| Crystal | Symmetry | Case | Theory | Result | experiment |
|---|---|---|---|---|---|
| RaI₂ (radium diiodide) | #225 | temperature: 300 | Boltzmann equation in r²SCAN+rVV10 | mean lattice thermal conductivity in r2SCAN with dispersion forces at 300 K 1.27 W/(m K) | - |
| K₃PS₃ | #160 | - | HSE06 | calculated least direct gap 3.80 eV | - |
| P2S2BrCl | Pmn21 | - | r²SCAN+D4 | volume 28.3 Å³ per atom | - |
| YCd₂SbO₆ | #146 | - | HSE06 | calculated least direct gap 3.43 eV; density 6.62 g/cm³; energy above competing phases 22 meV/atom | - |
| K₃Lu₂Zn₅Ge₅ | #187 | - | r²SCAN, from the Fermi surface | mean plasma frequency 2.62 eV | - |
| Sr₂MgH₆ | #164 | - | r2SCAN | volume 12.1 Å³ per atom | - |
| Hg₄BClF₃ | #6 | - | r²SCAN+rVV10, for the best-conducting or the mean polarisation | energy of the lowest plasmon for the best-conducting or the mean polarisation 4.95 eV | - |
| LuCuSi | #186 | - | PBEsol | volume 16.6 Å³ per atom | LuCuSi (P63/mmc): volume = 17.33 Å³/atom (diffraction) |
| CaPbTi₂O₆ | #38 | - | r2SCAN | density 5.72 g/cm³; cohesive energy 6.11 eV/atom | - |
| TaNiP₂ | #62 | - | r2SCAN | density 8.95 g/cm³; energy above competing phases 288 meV/atom; cohesive energy 5.31 eV/atom; states at Fermi level 0.41 per eV per atom | - |
| cinnabar-type mercury oxide | - | - | the Bethe-Salpeter equation (on r²SCAN's bands) | binding energy of the lowest singlet exciton by the Bethe-Salpeter equation 0.281 eV; height of the lowest singlet exciton above the lowest triplet 94.0 meV | - |
| InCl (indium monochloride) | #63 | - | HSE06+D3 | volume 28.1 Å³ per atom | InCl (P213): volume = 29.56 Å³/atom (diffraction) |